When rock-salt CdO is calculated with PET-OMat-S (machine-learned potential) (remark: without LO-TO splitting), the top zone-centre optical mode is 232 1/cm. Experiment gives CdO (Fm-3m) a highest zone-centre phonon of 262 cm⁻¹ (rocksalt, infrared measurements).
When Ba2RuRhGe2 in P-4m2, #115 (+1% strain along the [100] axis, no transverse cell relaxation) is calculated with PBEsol (remark: without LO-TO splitting), the top zone-centre optical mode is 255 1/cm.
When AgCuAl2Se4 in I-42m, #121 is calculated with PBEsol (remark: without LO-TO splitting), the top zone-centre optical mode is 378 1/cm.
We ran optB88-vdW on Sr2CAs2ClBr in Cm, #8 (remark: without LO-TO splitting) and found that its top zone-centre optical mode is 1048 1/cm.
We ran PBEsol on Pb2MgSSe2 in Imm2, #44 (+1.5% strain along the [100] axis, no transverse cell relaxation) (remark: without LO-TO splitting) and found that its top zone-centre optical mode is 207 1/cm.
We ran MACE-MPA-0 (machine-learned potential) on SrTlB2O6 in R-3 (remark: without LO-TO splitting) and found that its top zone-centre optical mode is 1044 1/cm.
We ran PBEsol on Ga2AlAs3 in P3m1, #156 ((0001) plane strained biaxially by +1.2%) (remark: without LO-TO splitting) and found that its top zone-centre optical mode is 368 1/cm.
We ran PBEsol on TaS in I4_1md, #109 (remark: without LO-TO splitting) and found that its top zone-centre optical mode is 390 1/cm.
When MgSc3Ag2 in P4/mmm is calculated with HSE06 (remark: without LO-TO splitting), the top zone-centre optical mode is 259 1/cm.
When ScCuOTe in P4/nmm, #129 is calculated with PET-OMAD-S (machine-learned potential) (remark: without LO-TO splitting), the top zone-centre optical mode is 515 1/cm.
We ran PBEsol on AlMo5 in Cmmm, #65 (remark: without LO-TO splitting) and found that its top zone-centre optical mode is 322 1/cm.
When ScInAl2N4 in P-4m2, #115 is calculated with r²SCAN (remark: without LO-TO splitting), the top zone-centre optical mode is 757 1/cm.